Simulation summary

crystal; theory; volume [Å³/atom]; expt.
columbite CaNb2O6; DFT (r2SCAN); 12.6; volume 12.41 Å³/atom (diffraction)